First-principles data

Zr2TiSe3Te3 in P3m1, at 4.5 GPa by HSE06+D3(BJ) => calculated bandgap 0.00 eV
ordered Mg0.125Cd0.875Te in #121 by DFT-HSE06 => calculated bandgap 1.72 eV
In2MoO6 (indium molybdenum oxide) in #121 by LAK => calculated bandgap 2.89 eV
ordered Fr2PdSb0.25P0.75 in #44 by EV93 => calculated bandgap 0.00 eV
ordered PbHf0.5Ti0.5O3 in #123, P4/mmm order with 67% unlike pairs by DFT-HSE06 => calculated bandgap 3.35 eV
C5H5Br2N in #29, at 1.5 GPa by DD-RSH-CAM => calculated bandgap 4.96 eV
Pd4PtNi5 in C2/m, on the lattice of Fe4PtNi5 by DFT-r2SCAN => calculated bandgap 0.00 eV
C10H8Br2F2N2Pt in #2, at 0.5 GPa by DFT-HSE06 => calculated bandgap 3.38 eV
PbSn2ZnS4 (lead tin zinc sulfide) in #10, on the lattice of PbSn2ZnSe4 by DFT-HSE06 => calculated bandgap 0.51 eV
YPd4Cu2Si in R-3m, -0.75% biaxial strain in the (0001) plane by WC => calculated bandgap 0.00 eV
SnC9Si2 in P-4m2 by DFT-HSE06 (remark: doubtful) => calculated bandgap 0.40 eV
In3SiSn4 in #65 by DFT-PBEsol => calculated bandgap 0.00 eV
SrAg2SiS3Se in #1 by GW (G₀W₀@r2SCAN) => calculated bandgap 1.68 eV
Ba2PtFeZn6 intermetallic in #225, at 2 GPa by DFT-PBEsol => calculated bandgap 0.00 eV
CsCl-type CsBr in Pm-3m, -0.8% biaxial strain in the (110) plane by DFT-HSE06 => calculated bandgap 5.53 eV [experiment: unstrained CsBr (Pm-3m): band gap = 7.3 eV]
Cu2In2Se2TeS in P1 by MGGAC => calculated bandgap 0.62 eV